Crystal	Space group	Case	Method	Remark	Result	experimental value
Al4S4BrClI2	P1	-	r2SCAN+D3(BJ)	-	volume per atom 28 Å³ per atom	-
In2Ga2PAs3	R3m	at 2 GPa	PET-OMAD-S (machine-learned potential)	without LO-TO splitting	highest-frequency Γ mode without LO–TO splitting 327 cm⁻¹	-
NiFe2ZnN	P4/mmm	-	SCAN	doubtful: it includes the strain energy of another functional's geometry	formation enthalpy -0.2 eV/atom	-
GaAl5N6	P31m	-	GGA-PBEsol	-	hole effective mass mh* harmonically averaged over directions 0.680 m₀; G_Hill 117.5 GPa; E_VRH 294.8 GPa; stiffness matrix element C11 374.2 GPa; stiffness matrix element C12 135.4 GPa	-
TiP2S6	R3	-	r2SCAN+D3(BJ)	-	hole effective mass mh* harmonically averaged over directions 1.216 m₀	-
YAlO3	Imma	ε_[100] = -3%, uniaxial	r2SCAN+D3(BJ)	-	volume per atom 10 Å³ per atom	unstrained YAlO3 (P63/mmc): volume = 12.34 Å³/atom (diffraction)
MgPrZn	P-62m	-	GGA-PBEsol	-	net magnetization 0.8 μ_B/atom	-
Ga3AlAs2P2	Cmm2	-	HSE	-	calculated band-gap energy 1.9 eV	-
Mg5ZnTe6	P-31m	+2% axial strain along [0001] at fixed cross-section	GGA-PBEsol	-	wavenumber of the lowest-lying optical phonon at the Brillouin zone centre (negative if imaginary) 50.79 cm⁻¹	-
ordered Li0.5Na0.5Cl	I-42d	-	GGA-PBEsol	-	total (electronic + ionic) dielectric constant 4	-
TaMoRu3Ag3	P-6m2	on the lattice of TaMoRu3Pt3	r²SCAN	-	calculated band-gap energy 0.0 eV	-
La2O	P6_3mc	-	MACE-MPA-0 (machine-learned potential)	-	stiffness matrix element C44 5.58 GPa; νH 0.369; polycrystalline longitudinal sound velocity 3.205 km s⁻¹; isotropic aggregate VS 1.462 km s⁻¹; θD from elastic constants 169.6 K	-
Cu3Au-type Pt3Sn	-	+2% biaxial strain parallel to (001)	rev-vdW-DF2	-	wavenumber of the lowest-lying optical phonon at the Brillouin zone centre (negative if imaginary) 67.39 cm⁻¹	-
Cd6S3Se2Te	R3m	-	GGA-PBEsol	-	bulk modulus K 53 GPa	-
Al7As6Sb	R3m	-	GGA-PBEsol	-	electron effective mass m* 0.32 m₀	-
BeMg4S5	I-4m2	-	r²SCAN	-	theoretical density 2.121 g/cc; mean nearest-neighbour distance 2.366 Å; a-axis length 3.852 Å; lattice parameter c 28.12 Å; mean bond length between the Mg site and its 4 nearest neighbours 2.432 Å	-
Ba2TaO4	I4/mmm	-	r²SCAN	-	calculated band-gap energy 0.0 eV	-
RuAl2	P4/mmm	-	r2SCAN+SOC	-	formation enthalpy -0.6 eV/atom	-
CdSiN2	I-42d	-	r2SCAN+D4	-	calculated band-gap energy 2.2 eV	-
Zr2CO	R-3m	-	GGA-PBEsol	-	volume per atom 12 Å³ per atom	-
1T-ZrTe2	-	ε_[11-20] = +2%, uniaxial	HSE06+D3(BJ)	-	electronic DOS in a window of about ±0.2 eV centered on the Fermi energy 0.199 states/eV per atom; Fermi velocity averaged over the Fermi surface 5.056 10⁵ m/s; strain energy 2.526 meV atom⁻¹; uniaxial stress σ (positive in tension) 1.524 GPa	-
GeS2	P2_1/c	cell parameters taken from SiS2	r2SCAN+D3(BJ)	-	wavenumber of the lowest-lying optical phonon at the Brillouin zone centre (negative if imaginary) 63.61 cm⁻¹	-
Sc9HfZr2	Immm	-	r²SCAN	-	volume per atom 24 Å³ per atom	-
TiTe	P-6m2	-	GGA-PBEsol	-	volume per atom 20 Å³ per atom	TiTe (P63/mmc): volume = 20.34 Å³/atom (diffraction)